{"compound": "triclinic CoInTeO5", "space_group": "P1", "method": "r2SCAN+U+rVV10", "mean atomic volume [Å^3/atom]": 12}
{"compound": "ScNiAg3Bi3", "space_group": "Amm2", "method": "r2SCAN+rVV10", "mean atomic volume [Å^3/atom]": 22}
{"compound": "rhombohedral Co4Si7", "space_group": "R-3m", "method": "r2SCAN meta-GGA", "mean atomic volume [Å^3/atom]": 12}
{"compound": "tetragonal Ga2GeSb", "space_group": "I4/mmm", "method": "r2SCAN+rVV10", "mean atomic volume [Å^3/atom]": 21}
{"compound": "Ti3NbAs2", "space_group": "Pmc21", "method": "r2SCAN meta-GGA", "mean atomic volume [Å^3/atom]": 16}
{"compound": "tetragonal MgCd2ZnTe4", "space_group": "I-4", "method": "HSEsol", "mean atomic volume [Å^3/atom]": 32}
{"compound": "monoclinic NiCoSnO5", "space_group": "Cc", "method": "r2SCAN+U+rVV10", "mean atomic volume [Å^3/atom]": 10}
{"compound": "cubic Sc5Hf3Ni8", "space_group": "Pm-3m", "method": "DFT (PBEsol)", "mean atomic volume [Å^3/atom]": 15}
{"compound": "orthorhombic Sr2NiGa5Si", "space_group": "Cmcm", "method": "r2SCAN meta-GGA", "mean atomic volume [Å^3/atom]": 20}
{"compound": "trigonal Hf3V7CrAl", "space_group": "P3m1", "method": "r2SCAN meta-GGA", "mean atomic volume [Å^3/atom]": 16}
{"compound": "tetragonal Sr3La2As4", "space_group": "P41212", "method": "r2SCAN meta-GGA", "mean atomic volume [Å^3/atom]": 30}
{"compound": "triclinic PdHf2O5", "space_group": "P-1", "method": "r2SCAN meta-GGA", "mean atomic volume [Å^3/atom]": 12}
{"compound": "BaPbSn", "space_group": "P21/m", "method": "r2SCAN+rVV10", "mean atomic volume [Å^3/atom]": 36}
{"compound": "hexagonal Hf3B", "space_group": "P-6m2", "method": "r2SCAN meta-GGA", "mean atomic volume [Å^3/atom]": 18}
{"compound": "orthorhombic La3RuIn", "space_group": "Pnma", "method": "r2SCAN meta-GGA", "mean atomic volume [Å^3/atom]": 31}
{"compound": "orthorhombic vanadium(IV) oxide", "space_group": "Pca21", "method": "r2SCAN+U", "mean atomic volume [Å^3/atom]": 10, "experimental value": "VO2 (P21/c): volume 9.84 Å³/atom (diffraction)"}
{"compound": "orthorhombic gallium iron oxide", "space_group": "Pna21", "method": "r2SCAN meta-GGA", "mean atomic volume [Å^3/atom]": 10}
{"compound": "monoclinic Na4NbO5", "space_group": "C2/c", "method": "r2SCAN meta-GGA", "mean atomic volume [Å^3/atom]": 13}
{"compound": "hexagonal Sc3Ir3SiP2", "space_group": "P-62m", "method": "r2SCAN meta-GGA", "mean atomic volume [Å^3/atom]": 15}
{"compound": "BiPtAlSe4", "space_group": "P4/nmm", "method": "r2SCAN+rVV10", "mean atomic volume [Å^3/atom]": 25}
{"compound": "CuNiRu2O6", "space_group": "Pc", "method": "r2SCAN+U", "mean atomic volume [Å^3/atom]": 10}
{"compound": "TlWO3", "space_group": "I41/a", "method": "r2SCAN+U", "mean atomic volume [Å^3/atom]": 15}
{"compound": "monoclinic GeMoO4", "space_group": "P2/c", "method": "r2SCAN meta-GGA", "mean atomic volume [Å^3/atom]": 11}
{"compound": "Chevrel phase InMo6Se8", "method": "r2SCAN meta-GGA", "mean atomic volume [Å^3/atom]": 22}
{"compound": "trigonal SnGeC", "space_group": "P-3m1", "method": "r2SCAN meta-GGA", "mean atomic volume [Å^3/atom]": 22}
{"compound": "monoclinic YRu3P4", "space_group": "P21/m", "method": "r2SCAN+rVV10", "mean atomic volume [Å^3/atom]": 15}
{"compound": "orthorhombic CsSeO2F", "space_group": "Pnma", "method": "r2SCAN meta-GGA", "mean atomic volume [Å^3/atom]": 20}
{"compound": "tetragonal MgPd8Pt71", "space_group": "P4/m", "method": "r2SCAN meta-GGA", "mean atomic volume [Å^3/atom]": 15}
{"compound": "trigonal Al2TiS4", "space_group": "P31m", "method": "r2SCAN+rVV10", "mean atomic volume [Å^3/atom]": 20}
{"compound": "orthorhombic In4C", "space_group": "Pmma", "method": "r2SCAN meta-GGA", "mean atomic volume [Å^3/atom]": 23}
{"compound": "monoclinic LuGa3O6", "space_group": "C2/c", "method": "r2SCAN meta-GGA", "mean atomic volume [Å^3/atom]": 11}
{"compound": "tetragonal CoBe3O", "space_group": "P-4m2", "system": "spin polarization neglected", "method": "r2SCAN meta-GGA", "mean atomic volume [Å^3/atom]": 8}